DFT results

HSE06+D3 gives perite (BiClO₂Pb) a volume per atom of 18.8 Å³/atom. Experiment gives BiClO2Pb (Cmcm) a volume of 19.49 Å³/atom (diffraction).